r2SCAN predicts that V2OsRbO8 in P-1 has a volume of 16.7 Å³ per atom.
revPBE+D3 gives TiBr2 in P-3m1 a volume of 22.2 Å³ per atom.
r2SCAN gives Rb2KNp2O7 in P21 a volume of 17.4 Å³ per atom.
r2SCAN gives Cu2CeLaO2S2 in P4mm a volume of 16.7 Å³ per atom.
r2SCAN+U predicts that VYO3 in P2_1/c has a volume of 11.2 Å³ per atom. As measured, VYO3 (Pnma) has a volume of 11.14 Å³/atom (diffraction).
r2SCAN predicts that SnSr4P in P4/mmm has a volume of 37.1 Å³ per atom.
r2SCAN+rVV10 gives PaSr4N4 in C2/m a volume of 20.2 Å³ per atom.
r2SCAN+U predicts that VSr2O4 in C2/m has a volume of 13.2 Å³ per atom. When VSr2O4 (I4/mmm) is measured, the volume is 13.22 Å³/atom (diffraction).
r2SCAN predicts that In3NiTi12 in P4/mmm has a volume of 17.8 Å³ per atom.
r2SCAN+rVV10 predicts that α-Li2IrO3 in C2/m has a volume of 8.8 Å³ per atom.
r2SCAN+U+rVV10 predicts that FeCaCl6 in C2/c has a volume of 25.2 Å³ per atom.
r2SCAN+U predicts that CoNiKF6 in C2 has a volume of 15.1 Å³ per atom.